DFT results

Au<sub>3</sub>Na<sub>2</sub>KAs<sub>2</sub> (R-3m, No. 166); HSE06, on r2SCAN's cells; pressure coefficient of the HSE06 band gap -139.8 meV per GPa
TiCs<sub>2</sub>P<sub>2</sub> (Ibam, No. 72); GGA-PBE; volume 36.0 Å³ per atom
N2S5O7 (P1), no spin; r2SCAN+D4; volume 16.8 Å³ per atom
In<sub>2</sub>ZnS<sub>4</sub> (P3m1, No. 156); r2SCAN+rVV10; volume 22.7 Å³ per atom; vs experiment: In2ZnS4 (R3m): volume 22.90 Å³/atom (diffraction)